{"compound": "cubic LiScPdSn", "space_group": "F-43m, No. 216", "method": "MGGAC", "hole mass (harmonic mean over directions) [m_e]": 0.302}
{"compound": "tetragonal YRh4NiGa2", "space_group": "P4/mmm, No. 123", "system": "neutral Rh vacancy defect, 32-atom cell, from the pure elements", "method": "GGA-PBEsol", "defect formation energy [eV]": 1.1}
{"compound": "tetragonal Cs3MnCl5", "space_group": "I4/mcm, No. 140", "method": "PBEsol+DMFT", "largest lasting moment of a d shell in the paramagnet [μB]": 4.838, "largest instantaneous moment of a d shell [μB]": 4.854}
{"compound": "(0 1 0) monoclinic Sr2Pt2In surface", "space_group": "C2/c, No. 15", "system": "11.9 Å film", "method": "GGA-PBEsol", "density of states within about 0.2 eV of the Fermi level [states/eV per atom]": 0.436}
{"compound": "monoclinic MgHgCd6S4Se4", "space_group": "Pm, No. 6", "method": "GGA-PBEsol", "energy of formation [eV per atom]": -0.6}
{"compound": "tetragonal MnC4N6", "space_group": "P4_2/mnm, No. 136", "system": "B atom occupying a C lattice site, 12.5% B", "method": "PBEsol+U", "remark": "not the ground state", "net spin moment of the cell [μB]": 9, "largest spin moment on one atom [μB]": 4.588}
{"compound": "Ca3LaPd4", "space_group": "P4/mmm", "system": "Ba substituting for La, 1 in 4", "method": "mTASK", "remark": "doubtful", "density of states within about 0.4 eV of the Fermi level [states/eV per atom]": 0.255}
{"compound": "rhombohedral Ba2Pd3In", "space_group": "R-3m, No. 166", "system": "neutral N at an interstitial site, 24-atom cell, from the pure elements", "method": "r2SCAN+SOC", "remark": "doubtful: it includes the strain energy of another functional's geometry", "defect formation energy [eV]": 0.4}
{"compound": "(1 1 0) monoclinic Rb2Te5 surface", "space_group": "C2/m, No. 12", "system": "13.5 Å film", "method": "r²SCAN", "ionization potential [eV]": 3.8}
{"compound": "tetragonal ScFeSi", "space_group": "P4/nmm, No. 129", "system": "neutral Si vacancy defect, 24-atom cell, from the pure elements", "method": "PET-OMat-S (machine-learned potential)", "defect formation energy [eV]": 3.5}
{"compound": "rhombohedral CaCuZnAl", "space_group": "R3m, No. 160", "system": "neutral Zn vacancy defect, 32-atom cell", "method": "r²SCAN", "mean outward shift of the defect site's first shell of neighbours [Å]": -0.014, "largest shift of a host atom [Å]": 0.175}
{"compound": "La2Pd6Sn", "space_group": "P-3m1", "method": "r2SCAN+SOC", "volume [Å³ per atom]": 20}
{"compound": "cubic ZrNiCuZn", "space_group": "F-43m, No. 216", "method": "HSE12s", "density of states within about 0.4 eV of the Fermi level [states/eV per atom]": 0.594}
{"compound": "rhombohedral Ca4Pt3", "space_group": "R-3m, No. 166", "system": "neutral interstitial Pt, 28-atom cell, Pt-rich", "method": "DFT-LDA", "remark": "doubtful: it includes the strain energy of another functional's geometry", "defect formation energy [eV]": -1.0}
{"compound": "(1 1 0) tetragonal Sc3Rh2Pt surface", "space_group": "P4/mmm, No. 123", "system": "9.1 Å film", "method": "r²SCAN", "work function [eV]": 3.9}
{"compound": "monoclinic GdNbO4", "space_group": "C2/c, No. 15", "system": "Au atom occupying a Nb lattice site, 1 in 4", "method": "r2SCANh", "calculated widest gap near the Fermi level [eV]": 2.696, "calculated gap between filled and empty levels [eV]": 2.696, "net spin moment of the cell [μB]": 28, "largest spin moment on one atom [μB]": 6.940, "experiment": "undoped GdNbO4 (monoclinic fergusonite, C2/c): band gap = 4.93 eV (powder, UV-vis diffuse reflectance)"}
{"compound": "monoclinic As2S2Se", "space_group": "P2_1/c, No. 14", "system": "2D sheet, 1 layer", "method": "HISS", "calculated band gap [eV]": 3.3, "experiment": "bulk As2S2Se (amorphous): optical gap = 2.1 eV"}
{"compound": "(1 1 0) cubic NH4At surface", "space_group": "P-43m, No. 215", "system": "15.4 Å film", "method": "r2SCAN+D3(BJ)", "electron affinity [eV]": 2.2}
{"compound": "(1 0 0) orthorhombic Ta2NbWRu2 surface", "space_group": "Cmmm, No. 65", "system": "6.7 Å film", "method": "WC", "work function [eV]": 4.4}
{"compound": "(11-20) trigonal CoAg3Cu2 surface", "space_group": "P3m1, No. 156", "system": "8.2 Å film", "method": "r²SCAN", "surface energy [J/m²]": 1.1}
{"compound": "VRu3Si2", "space_group": "P4/mmm", "system": "neutral Ru vacancy (14-fold site), 24-atom cell", "method": "r²SCAN", "largest shift of a host atom [Å]": 0.107}
{"compound": "Ti2RhN", "space_group": "R-3m", "system": "(11-20) surface, 7.3 Å film", "method": "HISS", "calculated band gap [eV]": 0.0}
{"compound": "(0 1 0) orthorhombic BaPtZn3 surface", "space_group": "Cmc2_1, No. 36", "system": "18.0 Å film", "method": "N12", "density of states within about 0.2 eV of the Fermi level [states/eV per atom]": 0.512}
{"compound": "rhombohedral KNa2LaCl6", "space_group": "R3, No. 146", "system": "neutral La-on-Na antisite (site 2 of 2), 30-atom cell", "method": "GGA-PBEsol", "remark": "doubtful", "net spin moment of the cell [μB]": 0.001, "largest spin moment on one atom [μB]": 0.156}